Calculated properties

monoclinic Cr1 Nb10 (C2/m) was studied in MACE-MPA-0 (machine-learned potential), where its volume equals 17.6 Å³ per atom.
LaCoAl6 (P4/mmm) was studied in HSE06 hybrid DFT, where its volume equals 18.4 Å³ per atom.
Ti6N6TeS2 (P-31m) was studied in mBEEF, where its volume equals 12.7 Å³ per atom.
Within r2SCAN meta-GGA, trigonal As1 In3 Sb2 (P3̄m1) (P3m1 chemical order, 17% hetero-pairs) (remark: doubtful: a label or description may not fit the structure that was computed) is found to have a volume of 26.5 Å³ per atom.
hexagonal Xe (P6₃/mmc) was studied in r²SCAN+D3(BJ) (remark: doubtful: two programs disagree under rVV10), where its volume equals 61.1 Å³ per atom.
Within PET-OMat-S+D3(BJ) (machine-learned potential), Na2SiSe3 (Cmc21) is found to have a volume of 27.0 Å³ per atom.
orthorhombic Cu2 Hg1 S1 Se3 Sn1 (Amm2) was studied in DFT (PBEsol), where its volume equals 23.5 Å³ per atom.
rhombohedral Co6 Nb1 Ni3 Ti2 (R3m) (+0.5% (112̄0) biaxial strain) was studied in PET-OMat-S (machine-learned potential), where its volume equals 11.9 Å³ per atom.
triclinic Br5 Cs2 Li2 Na1 (P1) (+1.5% strain applied along the [100] axis) was studied in PET-OMAD-S+D3(BJ) (machine-learned potential), where its volume equals 29.8 Å³ per atom.
Within PET-OMAD-S (machine-learned potential), monoclinic Mg1 Sb4 Sr4 Zn1 (Cm) (-0.75% (001) biaxial strain) is found to have a volume of 31.9 Å³ per atom.
Within PET-OMat-S+D3(BJ) (machine-learned potential), hexagonal Br1 Cd1 I1 (P6₃mc) (at a pressure of 4 GPa) is found to have a volume of 28.3 Å³ per atom.
monoclinic Cd6 S3 Se4 Sn1 (Cm) (-1% (001) biaxial strain) was studied in r2SCAN meta-GGA, where its volume equals 22.2 Å³ per atom.
Al8P7As (Fmm2) was studied in MACE-MPA-0+D3(BJ) (machine-learned potential), where its volume equals 20.4 Å³ per atom.
Within r2SCAN meta-GGA, trigonal Ga5 In1 P2 Sb4 (P3m1) is found to have a volume of 26.9 Å³ per atom.
Within SCAN, trigonal Al1 Ga1 N2 (P3m1) (+2.4% strain applied along the [0001] axis) is found to have a volume of 11.2 Å³ per atom.
Within r²SCAN+D3(BJ), triclinic C₃₂H₃₀O₈S₂ (P1̄) (at a pressure of 1 GPa) is found to have a volume of 8.9 Å³ per atom. Experiment gives C32H30O8S2 (P-1) at ambient pressure a volume of 9.78 Å³/atom (100 K, diffraction).
Within r²SCAN+D3(BJ), orthorhombic C₁₀H₆N₄O₄ (Fmmm) is found to have a volume of 9.4 Å³ per atom. As measured, it has a volume of 9.86 Å³/atom (293 K, diffraction).
Ba2SrWS6 (C2/m) was studied in r2SCAN meta-GGA, where its volume equals 26.8 Å³ per atom.
tetragonal Co2 Ni1 Ta1 (I4̄m2) was studied in SevenNet-l3i5 (machine-learned potential), where its volume equals 12.3 Å³ per atom.
tetragonal Ag1 Cu3 In5 (I4̄m2) was studied in r2SCAN meta-GGA, where its volume equals 20.2 Å³ per atom.
Pb3Sn3S4Se2 (P3m1) (-3% uniaxial strain along [11-20]) was studied in r2SCAN meta-GGA (remark: doubtful: the cells may differ in a second way, such as a distortion that only some of them made, so their differences needn't come from the stated change), where its volume equals 26.7 Å³ per atom.
rhombohedral C2 Mg1 Ni1 O6 (R3̄) was studied in r2SCAN meta-GGA, where its volume equals 9.1 Å³ per atom.
Within r2SCAN meta-GGA, rhombohedral C4 Hf3 N1 V2 (R3m) is found to have a volume of 11.0 Å³ per atom.
Within MACE-MPA-0 (machine-learned potential), tetragonal La1 Na1 O2 (I4₁/amd) is found to have a volume of 16.6 Å³ per atom.